Computed values

Task: estimate the BLYP result for Zr<sub>2</sub>AgAuHg<sub>4</sub> (Amm2, no. 38).
Answer: density of states within about 0.2 eV of the Fermi level 0.608 states/eV per atom

Experimentally, RuP4 (P-1) has a volume of 15.44 Å³/atom (diffraction).
Task: estimate the r2SCAN result for RuP<sub>4</sub> (C222<sub>1</sub>, no. 20).
Answer: volume 15.5 Å³/atom

Task: estimate the PET-MAD-S 1.6 (machine-learned potential) result for beta-cristobalite SiO<sub>2</sub> (I-42d, no. 122) (+2.4% (100) biaxial strain).
Answer: energy relative to the unstrained cell 5.484 meV/atom and mean in-plane stress, positive in tension 2.497 GPa

Task: estimate the rVV10 result for C<sub>16</sub>H<sub>4</sub>Cl<sub>4</sub>N<sub>4</sub> (P-1, no. 2) (at 2 GPa).
Answer: electron effective mass 1.64 m_e

Task: estimate the PBEsol result for Hf<sub>3</sub>Co<sub>2</sub>Zr<sub>2</sub>Si<sub>5</sub> (Pmm2, no. 25).
Answer: volume 18.1 Å³/atom

Q: What does r2SCAN give for Ag<sub>2</sub>HgSiSeTe<sub>3</sub> (Cm, no. 8) (ordering with Cm symmetry, 50% of pairs unlike)?
A: The energy relative to the Cm order with 67% unlike pairs is 86.75 meV/atom.

Task: estimate the r2SCAN result for Zr2Ta3Cr (R-3m) (+1.2% uniaxial strain along [1-100]).
Answer: volume 19.0 Å³/atom

Q: What does vdW-DF give for Cs<sub>2</sub>InH<sub>4</sub>F (P4/mmm, no. 123)?
A: The calculated band gap is 1.35 eV.

As measured, Pd2Si (P-62m) has a volume of 13.94 Å³/atom (diffraction).
Task: estimate the r2SCAN result for Pd2Si (P63/mmc).
Answer: volume 14.2 Å³/atom

Experiment gives SO2 (Aea2) a volume of 18.45 Å³/atom (143 K, diffraction).
Task: estimate the r2SCAN+D3(BJ) result for SO2 (Aea2).
Answer: volume 16.9 Å³/atom

Q: What does TPSSh give for MgZn<sub>3</sub>STe<sub>3</sub> (Amm2, no. 38) (+2% axial strain along [100] at fixed cross-section)?
A: The calculated band gap is 1.28 eV.

Q: What does optB88-vdW give for Hf<sub>4</sub>SnS<sub>6</sub>Se<sub>4</sub> (P3m1, no. 156) (at 0.5 GPa)?
A: The calculated smallest direct gap is 1.343 eV.

Task: estimate the PBEsol+DMFT result for MnP-type PdGe (Pnma) (at 7.5 GPa).
Answer: largest lasting moment of a d shell in the paramagnet 0.024 μB, largest instantaneous moment of a d shell 0.779 μB and mass enhancement of the quasiparticles 1.014

Task: estimate the PBEsol result for Ni<sub>2</sub>Ru (P2/m, no. 10) (using the Ni<sub>2</sub>Cu cell parameters).
Answer: mean distance to the nearest neighbour 2.434 Å and mean distance from the Ru site to its 12 nearest neighbours 2.477 Å

Task: estimate the PBEsol result for Cs<sub>4</sub>TiO<sub>4</sub> (C2/m, no. 12) (remark: doubtful).
Answer: electron effective mass 1.90 m_e

Q: What does PBEsol give for Fe5BPb2 (I4/mcm) (remark: doubtful: it relaxed to a cell whose proportions differ from the given one's by over 8%)?
A: The magnetic moment is 1.32 μB/atom.

Q: What does AM05 give for Mg<sub>14</sub>Si<sub>5</sub>O<sub>24</sub> (Pbam, no. 55) (+2% (001) biaxial strain)?
A: The calculated band gap is 4.42 eV.

Task: estimate the PBEsol result for MoCo<sub>5</sub> (Cmmm, no. 65).
Answer: density of states within about 0.2 eV of the Fermi level 1.309 states/eV per atom, spin polarisation near the Fermi level -24.24 % and largest spin moment on one atom 1.158 μB

Q: What does BEEF-vdW give for Bi<sub>3</sub>Sb<sub>2</sub>S<sub>2</sub> (C2/m, no. 12)?
A: The density of states within about 0.2 eV of the Fermi level is 0.335 states/eV per atom.

Task: estimate the MACE-MPA-0 (machine-learned potential) result for FeCo<sub>3</sub>Ni (P2<sub>1</sub>/m, no. 11).
Answer: formation energy 0.01 eV/atom

Task: estimate the HISS+SOC result for C<sub>4</sub>H<sub>6</sub>AuF<sub>6</sub>N<sub>2</sub>P (Pa-3, no. 205) (uniaxially strained by +1% along [110]) (remark: doubtful: the cells may differ in a second way, such as a distortion that only some of them made, so their differences needn't come from the stated change).
Answer: calculated band gap 6.01 eV

Q: What does SevenNet-l3i5 (machine-learned potential) give for Ru<sub>4</sub>Co<sub>5</sub> (I4/mmm, no. 139) (remark: doubtful: it relaxed to a cell whose proportions differ from the given one's by over 8%)?
A: The shear modulus (Hill average) is 71.58 GPa, the Young's modulus (Hill average) is 194.8 GPa, the elastic constant C11 is 337.6 GPa, the elastic constant C12 is 120.8 GPa, the elastic constant C13 is 231.6 GPa and the elastic constant C33 is 278.5 GPa.

Q: What does TM give for MnFe<sub>4</sub> (C2/m, no. 12) (remark: doubtful: it includes the strain energy of another functional's geometry)?
A: The formation energy is 0.04 eV/atom.

Q: What does SevenNet-l3i5 (machine-learned potential) give for TaMo<sub>2</sub>Si<sub>2</sub>C<sub>5</sub> (P3m1, no. 156)?
A: The lowest optical phonon at the zone centre (negative if imaginary) is 32.72 cm⁻¹.

Q: What does PBEsol give for ZrPtGe2 (P4/nmm)?
A: The density of states within about 0.2 eV of the Fermi level is 0.488 states/eV per atom.

Task: estimate the r2SCAN result for Co<sub>2</sub>NiIn<sub>3</sub> (P4/mmm, no. 123).
Answer: density of states within about 0.2 eV of the Fermi level 0.504 states/eV per atom, spin polarisation near the Fermi level -20.20 % and largest spin moment on one atom 1.080 μB

Task: estimate the HSE06 result for HfZrCu<sub>2</sub>Ga<sub>2</sub> (P-6m2, no. 187) (uniaxially strained by -0.5% along [0001]).
Answer: volume 16.5 Å³/atom

Q: What does PET-OMat-S (machine-learned potential) give for Ag<sub>3</sub>BiSe<sub>4</sub> (Pc, no. 7)?
A: The volume is 29.2 Å³/atom.

Q: What does PBEsol give for V<sub>6</sub>Cr<sub>2</sub>Mo<sub>3</sub>In (Immm, no. 71) (at 6 GPa)?
A: The volume is 13.4 Å³/atom.

Task: estimate the r2SCAN+D3(BJ) result for urea (CH4N2O) (P-421m) (at 2 GPa).
Answer: electron effective mass 0.76 m_e

Experimentally, NbC (NaCl type, Fm-3m) has a formation enthalpy of -33 kcal/mol, or -0.716 eV/atom (298 K).
Q: What does OFR2 give for NbC (P-6m2, no. 187)?
A: The formation energy is -0.29 eV/atom.

Q: What does r2SCAN give for Cd<sub>4</sub>MnPd<sub>5</sub> (P4/mmm, no. 123) (remark: not the ground state)?
A: The density is 10.42 g/cm³, the mean distance to the nearest neighbour is 2.781 Å, the lattice constant a is 3.025 Å, the lattice constant c is 18.06 Å and the mean distance from the Cd site to its first shell of neighbours is 2.949 Å.